Calculations on α-PbO2-type SnO2 in Pbcn with HSE06@PBE yield a calculated bandgap energy of 2.6 eV. Experiment gives SnO2 (Pbcn) a band gap of 3.74 eV (film, optical transmission).
With PBE, we obtain for PbSiGe2 in R3m, #160 a lattice parameter along the a axis of 4.231 Å and a lattice constant c of 21.12 Å.